We ran LDA on the cesium tantalum selenide Cs3TaSe4 (#121) and found that its volume per atom is 46 Å3/atom.
When C3H12GaN (#160) is calculated with PET-MAD-S 1.6+D3(BJ) (machine-learned potential), the volume per atom is 10 Å3/atom. In the lab, C3H12GaN (R3m) shows a volume of 9.78 Å³/atom (150 K, diffraction).
When decane (C10H22) (#2) (at 2 GPa) is calculated with PET-OMat-S+D3(BJ) (machine-learned potential), the volume per atom is 7 Å3/atom. Experimentally, C10H22 (P-1) at ambient pressure has a volume of 7.93 Å³/atom (150 K, diffraction).
We ran LDA on MgZnSSe (#6) (-0.8% biaxial strain in the (001) plane) and found that its volume per atom is 21 Å3/atom.
We ran PBEsol on the strontium calcium rhodium sulfide Sr2CaRhS6 (#14) and found that its volume per atom is 22 Å3/atom.
We ran HSE06 on the niobium tungsten nickel germanide NbW3Ni4Ge4 (#6) (-0.75% biaxial strain in the (001) plane) and found that its volume per atom is 13 Å3/atom.
We ran OFR2 on the lanthanum platinum lead silicide LaPtPb2Si (#107) and found that its volume per atom is 24 Å3/atom.
We ran r2SCAN on Cu2HgPbS2Se2 (#42) and found that its volume per atom is 24 Å3/atom.